DFT results

At the r2SCAN meta-GGA level, a sheet of InSb3Te6 shows a theoretical maximum gap around the Fermi energy of 0.378 eV and a theoretical HOMO-LUMO energy gap ΔEHL of 0.378 eV.
According to DFT (PBE), the NiH (001) surface (Fm3̄m, no. 225) (11.0 Å film) has an electron work function of 4.59 eV.
According to revTPSS, B20 CoGe (P213) has a theoretical band gap of 0.00 eV. When it is measured, the band gap is 0 eV (metallic, no gap).
At the HSE06@PBE level, the rhombohedral In₂O₃ (0001) surface (4.8 Å film) shows a theoretical band gap of 2.69 eV. Measurements on bulk In2O3 (corundum (α), R-3c) find an optical gap of 3.7 eV.